Calculated properties

Q: What does HSE06 with spin-orbit coupling give for tetragonal Cu2BeSiTe4 in I-4?
A: The theoretical bandgap is 1.16 eV.

Q: What does r2SCAN+rVV10 give for SrSn2N2 in R-3m?
A: The bulk modulus K is 43 GPa.

Task: estimate the HSE06+D3 result for PbTe in Cmcm.
Answer: atomic volume 31.6 Å^3/atom
When PbTe (Fm-3m) is measured, the volume is 33.61 Å³/atom (298 K, diffraction).

Q: What does r2SCAN give for Ca2Mn2N3 in C2/m?
A: The total magnetic moment per atom is 0.00 μB per atom.

Task: estimate the r2SCAN+D4 result for triclinic IrTaF9 in P-1.
Answer: atomic volume 14.0 Å^3/atom

Q: What does r2SCAN+rVV10 give for triclinic Y8O7(O2)5 in P-1?
A: The total magnetic moment per atom is 0.00 μB per atom.

Task: estimate the r2SCAN result for Sr6Gd12Al12O41 in Cm.
Answer: atomic volume 11.4 Å^3/atom

Q: What does r2SCAN give for the tetragonal Co5Si(113) surface in P4/mmm?
A: The surface energy γ is 1.99 J m-2.

Q: What does r2SCAN give for Ca4Al2Sb2Se3 in R-3m?
A: The heat of formation is -1.51 eV atom⁻¹.

Task: estimate the r2SCAN+rVV10 result for Pr2C24Br5 in C2/m.
Answer: bulk modulus K 100 GPa

Task: estimate the r2SCAN result for the (111) surface of FeZn2 in P4/mmm.
Answer: work function 4.17 eV

Task: estimate the HSE06 result for Mg2ScTaO6 in R3.
Answer: theoretical bandgap 6.10 eV

Q: What does r2SCAN give for orthorhombic Mg2ScO2(BO3) in Pbam?
A: The density ρ is 3.40 g/cm^3, the decomposition energy ΔE_d (compound minus competing phases) is 1 meV atom⁻¹ and the cohesive energy (E_coh) is 6.26 eV atom⁻¹.

Q: What does r2SCAN give for the cubic LiPt4Sn7(111) surface in P-43m?
A: The surface energy γ is 0.64 J m-2.

Task: estimate the r2SCAN result for the dilute limit of Cu doping in orthorhombic ScTi2N2 in Immm.
Answer: Cu solution energy E_sol 2.93 eV, ΔH_sol(Cu) at saturation 3.01 eV, Cu solute misfit volume ΔV -0.3 Å³ and excess of the dissolution enthalpy at saturation over its element-referenced value 0.07 eV

Q: What does r2SCAN give for the cubic Mg2CuZn3(110) surface in P4332?
A: The surface energy γ is 1.25 J m-2.

Task: estimate the HSE06 result for rhombohedral Gd5Sc3O12 in R-3.
Answer: theoretical bandgap 5.49 eV

Q: What does r2SCAN give for triclinic Sb4OS3Br4 in P1?
A: The heat of formation is -0.64 eV atom⁻¹.

Task: estimate the the study of doping limits (r2SCAN+rVV10, against HSE06's band edges) result for monoclinic In3AlSb2As2 in C2.
Answer: p-type doping limit above the VBM -0.51 eV and n-type doping limit below the CBM -0.53 eV

Task: estimate the r2SCAN+rVV10 result for orthorhombic silicon(IV) selenide in Ibam.
Answer: atomic volume 28.1 Å^3/atom
Experimentally, it has a volume of 28.28 Å³/atom (diffraction).

Q: What does r2SCAN give for monoclinic Ti2ZnN in C2/m?
A: The total magnetic moment per atom is 0.00 μB per atom.

Q: What does HSEsol give for monoclinic Bi4Se5S in C2/m?
A: The heat of formation is -0.31 eV atom⁻¹.

Task: estimate the r2SCAN result for ZnHfN2 in P63mc.
Answer: density ρ 9.36 g/cm^3, decomposition energy ΔE_d (compound minus competing phases) -66 meV atom⁻¹ and cohesive energy (E_coh) 5.52 eV atom⁻¹

Task: estimate the r2SCAN+rVV10, without spin-orbit coupling, over all directions result for hexagonal La3CuSiSe7 in P63.
Answer: average electron effective mass 0.85 m₀

Q: What does r2SCAN give for rhombohedral lead titanium oxide in R-3?
A: The theoretical bandgap is 2.47 eV.

Q: What does r2SCAN give for TiTa5Re10N24 in P-1?
A: The atomic volume is 11.0 Å^3/atom.

Task: estimate the r2SCAN result for orthorhombic BaMn2AsN in Cmcm.
Answer: total magnetic moment per atom 0.00 μB per atom

Task: estimate the r2SCAN result for orthorhombic MnFe2Al3 in Pmmm.
Answer: largest atomic magnetic moment 3.02 μB, magnetic polarization J 0.00 T and magnitude of the spin polarisation P at the Fermi energy 0.00 %

Task: estimate the r2SCAN+U, at the ground state's structure result for pyrochlore yttrium digermanate in Fd-3m.
Answer: predicted Ce³⁺ 5d level position below the host CBM -0.38 eV

Task: estimate the PBEsol result for orthorhombic CaY2O4 in Cmcm.
Answer: modulus of rigidity (G) 50 GPa and E-modulus 133 GPa

Task: estimate the r2SCAN result for rhombohedral RbInO2 in R-3m.
Answer: total magnetic moment per atom 0.00 μB per atom

Q: What does r2SCAN give for trigonal NiMoPS2 in P3m1?
A: The bulk modulus K is 45 GPa.